First-principles data

DFT (LDA) run on orthorhombic CsPbI₂Br [Pmmm], started as P21/m finished: ρ = 5.399 g/cm³, average distance from each atom to its closest neighbor = 3.224 Å, lattice constant a = 4.420 Å, lattice parameter b = 5.721 Å, c lattice constant = 8.195 Å, shortest Pb nearest-neighbor distance = 2.861 Å
DFT-PBEsol run on hexagonal Li₂Ag [P6/mmm] finished: ρ = 4.316 g/cm³, average distance from each atom to its closest neighbor = 2.624 Å, lattice constant a = 4.430 Å, c lattice constant = 2.757 Å, average nearest-neighbor distance at the 14-coordinate Ag site = 2.884 Å
DFT-PBEsol run on rhombohedral Hf₂ZrSiO₈ [R3m] finished: ρ = 8.384 g/cm³, average distance from each atom to its closest neighbor = 2.042 Å, lattice constant a = 3.544 Å, c lattice constant = 33.01 Å, average nearest-neighbor distance at the 8-coordinate Si site = 2.018 Å
rVV10 run on orthorhombic WRe₃O₁₂ [Pmm2] finished: ρ = 7.700 g/cm³, average distance from each atom to its closest neighbor = 1.821 Å, lattice constant a = 3.775 Å, lattice parameter b = 3.799 Å, c lattice constant = 14.05 Å, average nearest-neighbor distance at the 5-coordinate Re site = 1.889 Å
rev-vdW-DF2 run on W3MoSe8 [Pmm2] finished: ρ = 8.598 g/cm³, average distance from each atom to its closest neighbor = 2.544 Å, lattice constant a = 3.303 Å, lattice parameter b = 13.07 Å, c lattice constant = 5.721 Å, average nearest-neighbor distance at the 3-coordinate Se site = 2.544 Å
DFT-PBE run on CuGaC2O6 [R-3] finished: ρ = 4.244 g/cm³, average distance from each atom to its closest neighbor = 1.470 Å, lattice constant a = 4.690 Å, c lattice constant = 15.61 Å, average nearest-neighbor distance at the 6-coordinate Ga site = 2.019 Å
DFT-r2SCAN run on rhombohedral BaTiO3 [R3m] finished: ρ = 5.960 g/cm³, average distance from each atom to its closest neighbor = 2.067 Å, lattice constant a = 5.678 Å, c lattice constant = 6.982 Å, shortest Ti nearest-neighbor distance = 1.888 Å; vs experiment: a = 5.655, c = 6.953 Å (diffraction); BaTiO3 (P4mm): density 5.9 g/cm³ (single crystal, given as specific gravity)
DFT-PBE run on tetragonal Na₃AuCl₄ [I4/mmm] finished: ρ = 3.733 g/cm³, average distance from each atom to its closest neighbor = 2.816 Å, lattice constant a = 5.632 Å, c lattice constant = 11.44 Å, average nearest-neighbor distance at the 6-coordinate Na site = 2.829 Å